Computed values

According to DFT (PBE), Sc2FeRh5B2 (space group P4/mbm) has a volume of 13.3 Å³ per atom. Measurements on Sc2FeRh5B2 (P4/mbm) find a volume of 13.13 Å³/atom (diffraction). According to SevenNet-l3i5 (machine-learned potential), Sr2ZrRuO6 (space group P4/mmm) has an energy of formation of -2.46 eV per atom. According to PET-OMat-S (machine-learned potential), MgCdNF (space group P3m1) (+1.5% biaxial strain in the (0001) plane) has an energy relative to the unstrained cell of 2.564 meV/atom and a mean in-plane stress, positive in tension of 1.654 GPa. At the MACE-MPA-0 (machine-learned potential) level, L12 NbRu3 (under 5 GPa) (remark: without LO-TO splitting) shows a top optical phonon of 173 cm⁻¹. According to DFT (PBE), PtV2P2Br2 (space group C2/m) (+1% uniaxial strain parallel to [100]) has a density of states within about 0.2 eV of the Fermi level of 0.518 states/eV per atom, an energy relative to the unstrained cell of 0.697 meV/atom and a uniaxial stress, positive in tension of 1.291 GPa. At the MACE-MPA-0 (machine-learned potential) level, Cd3MgZn2O6 (space group P31m) (+1% uniaxial strain parallel to [11-20]) (remark: without LO-TO splitting) shows a top optical phonon of 520 cm⁻¹. According to PW91, hexagonal diamond Si (space group P63/mmc) (+0.5% uniaxial strain along [1-100]) has a volume of 20.5 Å³ per atom. Experimentally, unstrained Si (Fd-3m) has a volume of 20.02 Å³/atom (diffraction). According to DFT (PBEsol), MnCoB2 (space group Pmn2_1) has a volume of 7.8 Å³ per atom.